Computed values

crystal, symmetry, system, method, remark, result, lab value
RbK3Cu4O4, Imm2, -, PBEsol, -, incompressibility 28 GPa, -
Zr2TaSiC4, No. 156, -, AM05, doubtful: it includes the strain energy of another functional's geometry, ΔEf 0.01 eV/atom, -
NbRuZn, No. 194, -, vdW-DF-cx, -, ΔEf 0.06 eV/atom, -
MgLi2SiTe4, No. 121, "+2% [100] uniaxial strain, lateral dimensions fixed", HSE06, -, theoretical electronic band gap 2.23 eV, -
Rb2BiSbO4, No. 5, -3% [100] uniaxial strain, HSE06, -, theoretical minimum direct band gap 3.054 eV, -
Tl2HgSiSe4, I-42m, +1.2% shear strain between [110] and [001], DD-RSH-CAM, -, theoretical minimum direct band gap 1.673 eV, -
ε-tantalum(III) nitride, No. 189, at a pressure of 8 GPa, PBEsol, -, minimum optical phonon frequency ω_min at the Γ point (imaginary modes negative) 151.0 cm⁻¹, -
LiTiRhPb, No. 216, -, PBEsol, without LO-TO splitting, highest-frequency Γ mode without LO–TO splitting 387 cm⁻¹, -
AlW2Mo5, No. 139, -, LAK, -, D(E) averaged from about 0.2 eV below to about 0.2 eV above EF 0.651 states/eV per atom, -
MgInCu3Ag, No. 160, -, WC, -, theoretical electronic band gap 0.00 eV, -
ordered Cd0.25Zn0.75S, No. 115, -, PBEsol, without LO-TO splitting, highest-frequency Γ mode without LO–TO splitting 324 cm⁻¹, -
RbK2H2F, No. 139, -, PBEsol, -, V/N 21.9 Å3/atom, -
GaAl2N3, No. 119, +1.6% [100] uniaxial strain, vdW-DF-C09, -, theoretical minimum direct band gap 3.229 eV, "GaAl2N3 (alloy, P63mc): band gap = 4.87 eV (film, optical transmittance and reflectance)"
HgZn2S3, C2, -, PET-OMat-S (machine-learned potential), -, Hill-averaged shear modulus GH 26.28 GPa; modulus of elasticity (Hill average) 67.24 GPa; VRH Poisson's ratio 0.279; aggregate compressional wave velocity VP 3.854 km/s; transverse sound velocity vt of the polycrystalline aggregate 2.133 km/s; θD from the mean sound velocity 258.6 K, -
Ca2MgNBi, No. 123, -, r2SCAN, -, V/N 21.2 Å3/atom, -
AgHfPd2, No. 123, -, MACE-MPA-0 (machine-learned potential), without LO-TO splitting, highest-frequency Γ mode without LO–TO splitting 154 cm⁻¹, -
HfTiNbN3, No. 107, at a pressure of 4.5 GPa, SevenNet-0 (machine-learned potential), without LO-TO splitting, highest-frequency Γ mode without LO–TO splitting 640 cm⁻¹, -
spinel cadmium indium oxide, -, -2% (110) biaxial strain, r2SCAN, -, elastic strain energy 7.665 meV per atom; half-trace of the in-plane stress tensor (compression negative) -4.391 GPa, -
VNi5, Cmmm, -, MS0, -, theoretical electronic band gap 0.00 eV, -
Ba2SbNbO6, No. 12, -, HSE06, doubtful: it includes the strain energy of another functional's geometry, ΔEf -2.53 eV/atom, -
ZrTiN2, Pmma, -, SevenNet-0 (machine-learned potential), -, V/N 11.1 Å3/atom, -
cubic zinc monoselenide, -, "(110) plane strained biaxially by +2%, remaining dimensions unchanged", LDA, -, theoretical minimum direct band gap 1.049 eV, unstrained ZnSe (F-43m): band gap = 2.6 eV (0 K)
KNa3SiCN4, Cm, -, HSE06, -, theoretical electronic band gap 2.20 eV, -
TlSb2O4Br, No. 123, -, MACE-MPA-0 (machine-learned potential), -, elastic stiffness constant C44 10.12 GPa; VRH Poisson's ratio 0.304; aggregate compressional wave velocity VP 3.515 km/s; transverse sound velocity vt of the polycrystalline aggregate 1.864 km/s; θD from the mean sound velocity 242.6 K, -
Fr4ZnSb2, No. 166, -, PET-MAD-S 1.6 (machine-learned potential), -, V/N 54.8 Å3/atom, -
NiAu2Zn, No. 225, -, optB88-vdW, -, D(E) averaged from about 0.2 eV below to about 0.2 eV above EF 0.485 states/eV per atom; mean Fermi speed 7.350 10⁵ m/s, -
CaMgAgAuCd, No. 20, in the CaMgAgAuZn lattice, r2SCAN, -, D(E) averaged from about 0.2 eV below to about 0.2 eV above EF 0.461 states/eV per atom, -
hexagonal InFeO3, P63/mmc, -, r2SCAN, not the ground state, V/N 11.9 Å3/atom, "volume = 11.67 Å³/atom (296 K, diffraction)"
Hg3S2Se, P31m, -, PET-OMat-S (machine-learned potential), -, V/N 28.3 Å3/atom, -
Pb2MgSSe2, No. 44, +0.75% [100] uniaxial strain, HSE06, -, theoretical electronic band gap 1.06 eV, -
beta-strontium monoaluminate, No. 182, -, HSE06, -, theoretical electronic band gap 5.15 eV, SrAl2O4 (P21): band gap = 6.5 eV
dilithium peroxide (LiO), No. 136, at a pressure of 3 GPa, PBEsol, doubtful: two programs disagree under PBEsol, minimum optical phonon frequency ω_min at the Γ point (imaginary modes negative) 84.14 cm⁻¹, -